Simulation summary

formula & symmetry & case & method & remark & result & expt. \\
\hline
NaFe4N4 & P1 & (011) surface & r²SCAN & - & E$_{surf}$ 1.11 J/m² & - \\
Sn$_{4}$O$_{5}$F$_{6}$ & Cmmm & - & HSE06 & - & ΔE$_{f}$ -1.94 eV atom⁻¹ & - \\
antiperovskite Fe$_{3}$ZnN & - & - & revTPSS & the magnetic order is undecided & maximum atomic magnetic moment μ$_{max}$ 1.90 Bohr magnetons; magnetisation μ$_{0M}$ 1.33 T; abs((N_↑ − N_↓)/(N_↑ + N_↓)) at E$_{F}$ 50 %; min(E$_{non}$-FM) − E$_{FM}$ 4 meV per magnetic atom & saturation moment per atom = 0.9576 μB (5 K, magnetometry) \\
Cu5FeGa6O13 & P-6m2 & - & r2SCAN+U & - & theoretical density 6.03 g/cc; E$_{hull}$ (compound itself excluded from the hull) 48 meV atom⁻¹ & - \\
1T-TiSe$_{2}$ & P$\bar{3}$m1 & - & r2SCAN+D4 & - & shear elastic modulus 23 GPa; tensile modulus 56 GPa & - \\
CdBr2Cl3 & P1 & no spin & r2SCAN+rVV10 & - & theoretical density 3.75 g/cc; cohesive energy (E$_{coh}$) 2.09 eV atom⁻¹ & - \\
BaSO4 & P-43m & (100) surface & r²SCAN & - & E$_{surf}$ 0.39 J/m² & - \\
ScTaO$_{3}$(SO$_{4}$) & C2/c & - & r2SCAN+rVV10 & - & average volume per atom 12.2 Å³ per atom & - \\
La$_{2}$Si$_{2}$O$_{7}$ & Pnma & - & HSE06 & - & magnetic moment per atom 0.00 μB per atom & - \\
SrMg$_{4}$O$_{5}$ & Cmcm & - & r²SCAN & - & theoretical density 4.14 g/cc; E$_{hull}$ (compound itself excluded from the hull) 73 meV atom⁻¹; cohesive energy (E$_{coh}$) 5.18 eV atom⁻¹ & - \\
Sr$_{3}$Ca$_{6}$SiSb$_{2}$N$_{2}$ & P$\bar{3}$m1 & - & r2SCAN+rVV10 & - & ΔE$_{f}$ -0.98 eV atom⁻¹ & - \\
Li$_{4}$MnTe$_{3}$ & P$\bar{3}$m1 & - & HSE06 & - & calculated electronic band gap 2.51 eV & - \\